First-principles data

Calculations on monoclinic niobium ditelluride with vdW-DF3-opt2 yield a formation energy of -0.46 eV per atom.
With r²SCAN+rVV10, we obtain for the (01$\bar{1}$2) face of barium zincate (BaZnO$_2$) (P3$_1$21, trigonal) a VBM depth below vacuum of 4.51 eV.
Calculations on O$_{12}$WY$_6$ (R$\bar{3}$, rhombohedral) with BSE on r²SCAN yield an O K-edge XLD of 0.73 Mb and a BSE core-exciton binding energy of the first O K-edge peak of -1.0 eV.
Calculations on Cu$_5$O$_{10}$V$_2$ (P$\bar{1}$, triclinic) with r²SCAN+U yield an average volume per atom of 12.1 Å3/atom. In the lab, Cu5O10V2 (P21/c) shows a volume of 11.50 Å³/atom (diffraction).
With HSE, we obtain for Li3SbS4 (Pmn21) a computed band-gap energy of 3.36 eV.
With r²SCAN+U with independent particles and r²SCAN+U's gap, where absorption reaches 1 per μm, we obtain for trirutile O$_6$Ta$_2$V a photon energy at which the absorption coefficient reaches 1 μm⁻¹ of 1.07 eV.
With a fit to the RPA's screening (on r²SCAN's bands), we obtain for spinel zinc gallate (Fd$\bar{3}$m, cubic) a range-separation parameter μ of 1.49 Å⁻¹.
Calculations on AlGa$_2$N$_3$ (Cmc2$_1$, orthorhombic) with r²SCAN+D4 yield a ρ of 5.26 g cm⁻³ and a ΔE vs. competing phases of 1 meV/atom.
Calculations on the (11-21) surface of Hf2Ta2Al3 (P6/mmm) with r²SCAN yield a surface energy per unit area of 2.24 J/m2.
With r²SCAN, we obtain for MnNi$_8$Y$_3$ (R3m, rhombohedral) a bulk modulus B of 134 GPa.
With an optimally tuned hybrid (PBE-based), we obtain for Nd3AgSiS7 (P63) (remark: 4f levels left out) a computed E$_g$^dir − E$_g$ (optimally tuned hybrid) of 0.18 eV, a tuned short-range exact-exchange mixing parameter of 29.6 % and a spread of the Wannier function used for tuning of 2.50 Å².
With r²SCAN+rVV10, we obtain for GaSnSr (10$\bar{1}$4) (P6$_3$/mmc, hexagonal) a surface energy per unit area of 0.70 J/m2.
Calculations on SiTe$_3$Tl$_3$ (P$\bar{1}$, triclinic) with r²SCAN yield an elastic shear modulus of 6 GPa and a Young's modulus E of 17 GPa.
Calculations on HgZn2Se3 (Cc) with r²SCAN+rVV10 yield a b-axis lattice thermal conductivity at 300 K from the Boltzmann transport equation with r2SCAN of 1.23 W m-1 K-1, a c-axis κ$_{lat}$ at 300 K from first-principles Boltzmann transport (r²SCAN) of 1.64 W m-1 K-1, a Λ at κ$_{cum}$/κ$_L$ = 0.5 (r2SCAN phonon BTE, 300 K) of 23.1 nm, a direction-averaged phonon thermal conductivity of the isotopically pure crystal at 300 K from the Boltzmann transport equation with r2SCAN of 1.46 W m-1 K-1, a τ$_{4ph}$⁻¹/τ$_{tot}$⁻¹ for heat-carrying modes (r2SCAN-BTE, T = 300 K) of 27.6 % and a lattice thermal conductivity along the most conductive direction at 300 K (BTE, r2SCAN) of 1.64 W m-1 K-1.
Calculations on CaSb$_2$Sr$_2$ (Ibam, orthorhombic) with r²SCAN+rVV10 yield a net magnetization of 0.00 μ_B/atom.
With r²SCAN, we obtain for NiO$_4$Ta (I4$_1$md, tetragonal) a computed band-gap energy of 0.83 eV.